With r2SCAN+rVV10, we obtain for LaV2Al20 (Fd-3m) a magnetic moment of 0.0 μ_B/atom.
Calculations on 1T-TiTe2 with AM05 yield a magnetic moment of 0.0 μ_B/atom.
Calculations on orthorhombic InGdBa2Se5 (Cmc21, no. 36) with r2SCAN+rVV10 (remark: in its own antiferromagnetic order) yield a magnetic moment of 0.0 μ_B/atom.
Calculations on hexagonal Gd5Si3 (P63/mcm, no. 193) with r2SCAN+D3 yield a magnetic moment of 4.8 μ_B/atom.
Calculations on pyrite-type NiSe2 (Pa-3) with r2SCAN+rVV10 (remark: in its own antiferromagnetic order) yield a magnetic moment of 0.0 μ_B/atom.
Calculations on AlB2-type CrB2 (P6/mmm) with DFT-PBEsol (remark: in its own antiferromagnetic order) yield a magnetic moment of 0.0 μ_B/atom.
With r2SCAN0, we obtain for C15 Fe2Lu (Fd-3m, no. 227) a magnetic moment of 1.5 μ_B/atom. As measured, it has a saturation moment per atom of 1 μB (upper end of the range 2.85-3.00 quoted from two earlier measurements).
With DFT-HSE06, we obtain for monoclinic GdCd4O10B3 (Cm, no. 8) (remark: in its own antiferromagnetic order) a magnetic moment of 0.0 μ_B/atom.
Calculations on C14 Mn2Hf with vdW-DF2 yield a magnetic moment of 0.4 μ_B/atom.
With revPBE+D3, we obtain for cubic Pd (Fm-3m, no. 225) a magnetic moment of 0.0 μ_B/atom.
Calculations on CuAl2-type FeGe2 with DFT-PBEsol (remark: in its own antiferromagnetic order) yield a magnetic moment of 0.0 μ_B/atom.
Calculations on dhcp La with RPBE yield a magnetic moment of 0.0 μ_B/atom.